First-principles data

TaSbO5 (P2/m) by MS2 -> mean atomic volume 12.2 Å³/atom
HfN (P6_3/mmc, #194) by PET-MAD-S 1.6 (machine-learned potential) -> mean atomic volume 11.5 Å³/atom; vs measured: HfN (Fm-3m): volume = 11.53 Å³/atom (diffraction)
RbAsF6 (R-3, #148), -0.8% [0001] uniaxial strain by PBE -> mean atomic volume 17.9 Å³/atom
RuCo (Cmmm, #65) by PBE -> mean atomic volume 12.9 Å³/atom
ZrTi3Si3Ge (Pm), -1.2% biaxial strain in the (001) plane by MACE-MPA-0 (machine-learned potential) -> mean atomic volume 15.7 Å³/atom
Sr2HfTaO6 (I4/m, #87) by r2SCAN -> mean atomic volume 13.4 Å³/atom
GaBSb2 (P3m1, #156) by PET-OMat-S (machine-learned potential) -> mean atomic volume 23.8 Å³/atom
NaAuCl2 (Amm2, #38), 1 GPa by PET-OMat-S (machine-learned potential) -> mean atomic volume 22.4 Å³/atom
ordered AlP0.6As0.4 (I-4m2, #119) by PBEsol -> mean atomic volume 21.4 Å³/atom
NbVN2 (Pmm2) by PET-OMat-S (machine-learned potential) -> mean atomic volume 9.9 Å³/atom
Ir4Cd (R-3m), +0.75% biaxial strain in the (0001) plane by PBEsol -> mean atomic volume 15.0 Å³/atom
TiReS4 (P-6m2) by PBE+D3(BJ) -> mean atomic volume 17.6 Å³/atom
B20 NiSi (P2_13, #198) by PBEsol -> mean atomic volume 11.2 Å³/atom; vs measured: NiSi (Pnma): volume = 12.15 Å³/atom (diffraction)
ordered In0.5Ga0.5N (R3m, #160) by r2SCAN -> mean atomic volume 13.5 Å³/atom
HfSiGe2 (Pm) by PET-OMat-S (machine-learned potential) (remark: doubtful) -> mean atomic volume 21.0 Å³/atom
Ni4Pd (Immm, #71) by EAM (force field) -> mean atomic volume 11.8 Å³/atom